Computed values

MnP-type NiSi (Pnma); hybrid DFT (HSE06) (remark: without LO-TO splitting); highest zone-center phonon frequency: 421 cm⁻¹ [experiment: NiSi (Pnma): highest zone-centre phonon = 398 cm⁻¹ (film, Raman scattering at room temperature)]
KNa2Au3Sb2 (R-3m); DFT (PBEsol); bulk modulus: 30 GPa